{"formula": "tetragonal V2Cu3", "sg": "I4/mmm", "case": "cell parameters taken from V2Co3", "xc": "DFT-PBEsol", "remark": "without LO-TO splitting", "highest optical phonon frequency at Γ [cm^-1]": 327}
{"formula": "orthorhombic Ti2NbMoN2", "sg": "Imm2", "xc": "DFT-PBEsol", "formation energy from the elements [eV atom⁻¹]": -1.06}
{"formula": "orthorhombic Al4N2PAs", "sg": "Pmm2", "xc": "DFT (r2SCAN)", "DOS near E_F (about ±0.2 eV) [states/eV per atom]": 0.093}
{"formula": "tetragonal VSb2", "sg": "I4/mcm", "case": "cell parameters taken from FeSb2", "xc": "PBEsol+SOC", "DOS near E_F (about ±0.2 eV) [states/eV per atom]": 0.904}
{"formula": "tetragonal KHBr2", "sg": "I4/mcm", "xc": "AFQMC", "E_coh per atom [eV atom⁻¹]": 2.663}
{"formula": "AgSnSeF", "sg": "P4/nmm", "xc": "DFT (LDA)", "calculated lowest direct bandgap [eV]": 1.230}
{"formula": "CoPd2Si6", "sg": "P-3m1", "xc": "DFT-PBEsol", "cell volume per atom [Å³/atom]": 14.5}
{"formula": "tetragonal YRhBC", "sg": "P4/nmm", "xc": "vdW-DF-cx", "DOS near E_F (about ±0.2 eV) [states/eV per atom]": 0.407}
{"formula": "tetragonal LaCo2Ga2B", "sg": "P4/mmm", "xc": "DFT-PBEsol", "remark": "without LO-TO splitting", "highest optical phonon frequency at Γ [cm^-1]": 560}
{"formula": "tetragonal Mg3Zn2Se5", "sg": "I-4m2", "case": "uniaxial [110] strain of +3%, laterally clamped", "xc": "HISS", "calculated lowest direct bandgap [eV]": 3.262}
{"formula": "hexagonal ScTiB4", "sg": "P6/mmm", "xc": "DFT-PBEsol", "elastic modulus C33 [GPa]": 424.9, "elastic modulus C44 [GPa]": 234.7, "directionally averaged bare plasma frequency [eV]": 5.284, "ω_p (basal plane) [eV]": 5.402, "Drude plasma frequency for light polarized along c [eV]": 5.041, "bulk resistivity × MFP, directional mean [10⁻¹⁶ Ω m²]": 11.12}
{"formula": "tetragonal MgZnO2", "sg": "P-4m2", "xc": "DFT (LDA)", "calculated lowest direct bandgap [eV]": 1.906, "experimental value": "MgZnO2 (alloy, P63mc): band gap 4.5 eV (film)"}
{"formula": "Zn5AuCu2", "sg": "I4/mmm", "case": "on the lattice of Pd5AuCu2", "xc": "DFT-PBEsol", "phonon-induced electrical resistivity in the c direction at 300 K [μΩ·cm]": 6.086}
{"formula": "rhombohedral In4GaP5", "sg": "R3m", "xc": "TM", "cell volume per atom [Å³/atom]": 24.3}
{"formula": "monoclinic Hf3Se4Te2", "sg": "C2/m", "case": "(100) plane strained biaxially by -3%", "xc": "rVV10", "DOS near E_F (about ±0.2 eV) [states/eV per atom]": 0.176, "E(ε) − E(0) [meV per atom]": 11.10, "average in-plane stress (tensile positive) [GPa]": -1.968}
{"formula": "tetragonal Ti3RuZn2", "sg": "P4/mmm", "xc": "DFT (r2SCAN)", "DOS near E_F (about ±0.4 eV) [states/eV per atom]": 0.554}